Simulation summary

At the HSE06 level, HfTiGe<sub>2</sub>O<sub>8</sub> in No. 82 (under biaxial strain of -1.6% in the (001) plane) shows an E<sub>onset</sub> (α = 10 μm⁻¹) of 4.550 eV, an optical reflectivity at a wavelength of 589 nm of 13.43 %, a refractive index at 589 nm of 2.157, an optical extinction coefficient at a wavelength of 589 nm of 0.000, a refractive index at 193 nm of 2.558 and an optical extinction coefficient at a wavelength of 193 nm of 0.644.
According to PBEsol, LaSeF in No. 194 (under biaxial strain of -1% in the (0001) plane) has an a of 4.134 Å, a lattice constant c of 8.187 Å, a theoretical density of 6.491 g/cm³, a mean NN distance of 2.639 Å, a distance from lanthanum to the closest atom in its first coordination shell of 2.387 Å and a d<sub>max</sub> from La to its first coordination shell of 2.387 Å. Experiment gives unstrained LaSeF (P63/mmc) a = 4.217, c = 8.188 Å.
According to EAM (force field), PdCo<sub>2</sub>Pt<sub>5</sub>Ni<sub>2</sub> in No. 10 (uniaxial strain ∥ [100]: +1%) has a volume of 13.3 Å3/atom.
At the r2SCAN level, CsSnS3 in P-1 shows a computed E<sub>gap</sub> of 2.12 eV. Experimentally, it has a band gap of 2.44 eV (triclinic).
According to LDA, W<sub>4</sub>Se<sub>5</sub>Te<sub>3</sub> in No. 8 (uniaxial strain ∥ [010]: +3.6%) has a computed E<sub>gap</sub> of 0.69 eV.
At the HSE06 level, CoAl2Si2 in C2/m (remark: doubtful: it includes the strain energy of another functional's geometry) shows an E<sub>form</sub> of -0.19 eV/atom.
At the r2SCAN level, Ca<sub>2</sub>Ir<sub>2</sub>Al in No. 71 (uniaxial strain ∥ [001]: -0.75%) shows an a of 3.970 Å, a b of 5.707 Å, a lattice constant c of 9.002 Å, a theoretical density of 8.004 g/cm³, a mean NN distance of 2.712 Å and a distance from iridium to the closest atom in its first coordination shell of 2.518 Å.
At the HSE06 level, ScInB<sub>2</sub>N<sub>4</sub> in No. 123 shows a computed E<sub>gap</sub> of 0.00 eV.
At the PBEsol level, Pb<sub>7</sub>SnSe<sub>8</sub> in No. 225 shows an E<sub>form</sub> of -0.52 eV/atom.
At the PET-OMAD-S (machine-learned potential) level, Ge2Cd2SeTe3 in P3m1 (remark: doubtful: it includes the strain energy of another functional's geometry) shows an E<sub>form</sub> of -0.03 eV/atom.
At the SG4 level, Al<sub>5</sub>GaPAs<sub>2</sub>Sb<sub>3</sub> in No. 8 shows an E<sub>form</sub> of -0.17 eV/atom.
At the optPBE-vdW level, RuRhNiAg in No. 35 (remark: doubtful: it includes the strain energy of another functional's geometry) shows an E<sub>form</sub> of 0.39 eV/atom.
At the r2SCAN level, In<sub>3</sub>Ga<sub>3</sub>PSb<sub>5</sub> in No. 25 (under biaxial strain of -1.2% in the (001) plane) shows a computed E<sub>gap</sub> of 0.00 eV.
According to rVV10, C<sub>3</sub>H<sub>5</sub>N<sub>9</sub> in No. 2 has a volume of 9.7 Å3/atom. In the lab, it shows a volume of 9.92 Å³/atom (150 K, diffraction).
At the PBEsol level, Mg<sub>3</sub>PtAu<sub>2</sub> in No. 123 shows a bulk modulus B of 105 GPa.
At the GLLB-SC level, SiH<sub>4</sub> in No. 217 shows a computed E<sub>gap</sub> of 11.49 eV.
According to SG4, NaZn<sub>2</sub>AlSe<sub>4</sub> in No. 121 has an electron effective mass of 0.15 mₑ.
At the LDA level, Cd2MgSe2Te in P3m1 shows an E<sub>form</sub> of -0.64 eV/atom.
According to r2SCAN, YPd<sub>2</sub>Pb<sub>2</sub> in No. 139 has a volume of 23.8 Å3/atom.
According to r2SCAN, MnIrPt<sub>6</sub> in No. 139 has a magnetic moment of 0.00 μ_B/atom.
According to MS2, rock-salt CdO has a volume of 12.9 Å3/atom. In experiments on CdO (Fm-3m), the volume is 12.95 Å³/atom (diffraction).
According to rVV10, HfZrVS6 in Cm (no spin) has a density of states within about 0.4 eV of the Fermi energy of 0.652 states/eV per atom and a relative energy vs. FM start of 112.0 meV per V atom.
According to HISS+SOC, C<sub>6</sub>H<sub>5</sub>BrN<sub>2</sub> in No. 2 (at 2 gigapascals) has a computed lowest direct band-gap energy E<sub>dir</sub> of 3.402 eV.
According to PBEsol, Co5Ge in P-3m1 (at 10 GPa) has a volume of 10.4 Å3/atom.
According to HSE06, Ir<sub>2</sub>Co<sub>8</sub>Ni in No. 12 has a computed E<sub>gap</sub> of 0.00 eV.
According to r2SCAN+D3(BJ), GaAlNBi in No. 31 (under biaxial strain of +3.6% in the (010) plane) (remark: doubtful) has a strain energy E<sub>s</sub> of 24.29 meV/atom.
At the HSE06@PBE level, cubic K<sub>2</sub>SnCl<sub>6</sub> (under biaxial strain of +1% in the (001) plane) shows a computed lowest direct band-gap energy E<sub>dir</sub> of 3.772 eV.
According to PET-OMat-S (machine-learned potential), Mn2Co3Sn in Cmmm (remark: without LO-TO splitting) has a top zone-centre optical mode of 291 cm-1.
According to r2SCAN+rVV10, WSnS<sub>3</sub>Se in No. 6 has an E<sub>form</sub> of -0.50 eV/atom.
At the PBEsol level, MgZn4Se4Te in Imm2 (-1.2% biaxial strain in the (001) plane) shows a strain energy E<sub>s</sub> of 1.673 meV/atom and a mean in-plane stress σ<sub>∥</sub> (positive = tensile) of -0.848 GPa.
According to PBEsol, MnPdP in No. 189 (up-up-down spin configuration) has a density of states within about 0.2 eV of the Fermi energy of 0.629 states/eV per atom, a spin polarisation near the Fermi level of -5.77 %, a max. atomic spin moment m<sub>s</sub> of 2.966 μ_B and an energy difference ΔE with respect to the FM-initialised solution of 18.84 meV per Mn atom.
According to HSEsol, Ru3CoNiCu5 in P4mm (at 8 GPa) has a density of states within about 0.2 eV of the Fermi energy of 0.434 states/eV per atom, a spin polarisation near the Fermi level of -13.26 % and a max. atomic spin moment m<sub>s</sub> of 2.100 μ_B.